{"compound": "trigonal CaZn₂Sb₂", "space_group": "P-3m1", "method": "HSE06", "calculated minimum direct energy gap [eV]": 0.44, "ρ [g/cm³]": 5.33, "formation energy ΔE_cp relative to the most competing phases [meV atom⁻¹]": -67, "expt.": "band gap = 0.26 eV (polycrystal, thermal gap from the Seebeck maximum)"}
{"compound": "tetragonal RbFe₂Cl₂F₅", "space_group": "I4/mmm", "method": "HSE06", "calculated minimum direct energy gap [eV]": 3.36}
{"compound": "hexagonal NaSnSb", "space_group": "P6₃mc", "method": "HSE06", "calculated minimum direct energy gap [eV]": 0.65, "ρ [g/cm³]": 4.55}
{"compound": "scheelite-type NaIO₄", "space_group": "I4₁/a", "method": "HSE06", "calculated minimum direct energy gap [eV]": 3.90}